According to PBEsol, CuPt-ordered In0.5Ga0.5Sb has an a of 4.467 Å and a c lattice constant of 21.94 Å. Experimentally, InSb (F-43m) has a = 6.48 Å (300 K). At the PBE level, zinc-blende InSb [F-43m] shows an a of 6.640 Å. According to PBEsol, Ni at the Zn position (Ni(Zn)) (site 2 of 6) in ordered Mg0.25Zn0.75O [Pm] (1 out of 12) has an a of 5.552 Å, a lattice constant b of 3.246 Å, a c lattice constant of 10.67 Å, a doped-site bond distance d_avg, averaged over the 4 nearest neighbours of 1.949 Å and an atomic volume change ΔΩ/Ω_0 of -0.270 %. At the PBE level, Bi at the Te position (Bi(Te)) (site 2 of 3) in ordered MgS0.25Te0.75 [P3m1] (1 out of 12) shows an a of 4.450 Å, a c lattice constant of 14.71 Å, a doped-site bond distance d_avg, averaged over the 4 nearest neighbours of 2.866 Å and an atomic volume change ΔΩ/Ω_0 of 0.502 %. According to PBEsol, O at the F position (O(F)) in Cs2CuF6 [Fm-3m] (x_O = 16.7%) has an a of 8.807 Å, a ⟨d_NN⟩ at the dopant site of 1.768 Å and an atomic volume change ΔΩ/Ω_0 of -1.487 %. As measured, PtAs2 (Pa-3) has a = 5.94 Å (sperrylite, pyrite type, X-ray diffraction). According to PBEsol, pyrite-type platinum diarsenide has an a of 5.987 Å. As measured, GeO2 (P3121) has a = 4.987, c = 5.652 Å (α-quartz type, 299 K) and a density of 4.23 g/cm³ (hexagonal, 298 K). According to PBEsol, α-quartz GeO2 [P3121] has an a of 4.988 Å, a c lattice constant of 5.691 Å, a crystallographic density D_x of 4.251 g cm⁻³, a nearest-neighbor distance averaged over all atoms of 1.752 Å and a smallest interatomic separation of 1.752 Å. At the PBEsol level, In substituting for Cd (7-fold site) in Cd3TeO6 [P21/c] (8.33% In) shows an a of 5.531 Å, a lattice constant b of 5.671 Å, a c lattice constant of 9.825 Å, a doped-site bond distance d_avg, averaged over the 7 nearest neighbours of 2.341 Å and an atomic volume change ΔΩ/Ω_0 of 0.964 %. At the PBEsol level, N substituting for O (3-fold site) in SrCu2O3 [Cmmm] (5.56% N) shows an a of 3.902 Å, a lattice constant b of 11.47 Å, a c lattice constant of 3.513 Å, a doped-site bond distance d_avg, averaged over the 3 nearest neighbours of 1.880 Å and an atomic volume change ΔΩ/Ω_0 of 0.123 %. At the PBEsol level, Cd at the Li position (Cd(Li)) (4-fold site) in LiH2N [C2] (1 out of 8) shows an a of 7.383 Å, a c lattice constant of 5.338 Å, a doped-site bond distance d_avg, averaged over the 4 nearest neighbours of 2.299 Å and an atomic volume change ΔΩ/Ω_0 of 17.44 %. According to PBEsol, B substituting for C in C [I41/amd] (under -1% of biaxial strain in the (001) plane, 1 in 32) has an a of 2.490 Å, a c lattice constant of 3.586 Å, a doped-site bond distance d_avg, averaged over the 4 nearest neighbours of 1.578 Å and an atomic volume change ΔΩ/Ω_0 of 0.565 %. Measurements on GeSe (Pnma) find a = 10.842, b = 3.839, c = 4.395 Å (295 K, powder XRD, on the paper's own axes) and a density of 5.6 g/cm³ (orthorhombic, 298 K). According to rev-vdW-DF2, α-germanium monoselenide has an a of 11.13 Å, a lattice constant b of 3.904 Å, a c lattice constant of 4.350 Å, a crystallographic density D_x of 5.329 g cm⁻³, a nearest-neighbor distance averaged over all atoms of 2.576 Å and an average layer-to-layer distance of 5.563 Å. At the PBEsol level, Ga at the Al position (Ga(Al)) in ordered Sc0.6Al0.4N [R-3m] (1 out of 8) shows an a of 3.068 Å, a c lattice constant of 37.17 Å, a doped-site bond distance d_avg, averaged over the 6 nearest neighbours of 2.137 Å and an atomic volume change ΔΩ/Ω_0 of 0.558 %. Experiment gives PtSe2 (P-3m1) a = 3.732, c = 5.072 Å (CdI2 type) and a density of 9.53 g/cm³. According to PBE+D3(BJ), CdI2-type platinum(IV) selenide has an a of 3.773 Å, a c lattice constant of 4.813 Å, a crystallographic density D_x of 9.883 g cm⁻³, a nearest-neighbor distance averaged over all atoms of 2.526 Å and an average layer-to-layer distance of 4.813 Å. According to r2SCAN+D3(BJ), Al substituting for Mo in TiMoSe4 [P-6m2] (1 in 4) has an a of 3.430 Å, a c lattice constant of 12.76 Å, a doped-site bond distance d_avg, averaged over the 6 nearest neighbours of 2.567 Å and an atomic volume change ΔΩ/Ω_0 of 1.976 %. At the PBEsol level, F at the O position (F(O)) (site 5 of 6) in ordered Hf0.25Ti0.75O2 [Amm2] (x_F = 6.25%) shows an a of 3.692 Å, a lattice constant b of 6.341 Å, a c lattice constant of 11.04 Å, a doped-site bond distance d_avg, averaged over the 2 nearest neighbours of 1.971 Å and an atomic volume change ΔΩ/Ω_0 of -2.821 %. At the r2SCAN level, N substituting for O (next to 2 Mg and 2 Ti) in MgZrTiO5 [Amm2] (5% N) shows an a of 10.27 Å, a lattice constant b of 3.861 Å, a c lattice constant of 10.12 Å, a doped-site bond distance d_avg, averaged over the 4 nearest neighbours of 2.122 Å and an atomic volume change ΔΩ/Ω_0 of 0.768 %. According to PBE, In at the Ga position (In(Ga)) in beta-NiGa (1 out of 16) has an a of 2.937 Å, a doped-site bond distance d_avg, averaged over the 8 nearest neighbours of 2.636 Å and an atomic volume change ΔΩ/Ω_0 of 1.672 %. At the PBE level, titanium orthosilicate (TiSiO4) [C2] shows an a of 5.620 Å, a lattice constant b of 9.735 Å, a c lattice constant of 9.128 Å and a cell angle beta (conventional cell) of 90.00 degrees. At the PBEsol level, Mg at the Al position (Mg(Al)) in ordered In0.5Al0.5P0.5Sb0.5 [Pmm2] (1 out of 8) shows an a of 4.159 Å, a lattice constant b of 4.278 Å, a c lattice constant of 6.111 Å, a doped-site bond distance d_avg, averaged over the 4 nearest neighbours of 2.638 Å and an atomic volume change ΔΩ/Ω_0 of 0.757 %. According to PBE, Cu2ScGaO4 [P-3m1] has an a of 3.139 Å and a c lattice constant of 11.53 Å. At the PBE+D3(BJ) level, Cl at the S position (Cl(S)) (site 3 of 3) in ordered WS1.5Te0.5 [R3m] (x_Cl = 8.33%) shows an a of 3.228 Å, a c lattice constant of 37.87 Å, a doped-site bond distance d_avg, averaged over the 3 nearest neighbours of 2.482 Å and an atomic volume change ΔΩ/Ω_0 of 0.119 %. At the PBEsol level, Zr2Ti2Si3Ge [P1] shows an a of 3.679 Å, a lattice constant b of 5.168 Å and a c lattice constant of 7.272 Å. According to PBE, Al at the Zn position (Al(Zn)) in zinc metasilicate (ZnSiO3) [Imm2] (x_Al = 16.7%) has an a of 2.777 Å, a lattice constant b of 11.25 Å, a c lattice constant of 6.010 Å, a doped-site bond distance d_avg, averaged over the 4 nearest neighbours of 1.789 Å and an atomic volume change ΔΩ/Ω_0 of 3.143 %.